Calculated properties

Cd2Hg3ZnTe6 in P3m1, P3m1 order with 30% unlike pairs by GGA-PBEsol => volume 33.4 A^3/atom
hcp Pt in P63/mmc by r²SCAN => volume 15.5 A^3/atom; vs experiment: Pt (Fm-3m): volume 15.08 Å³/atom (diffraction)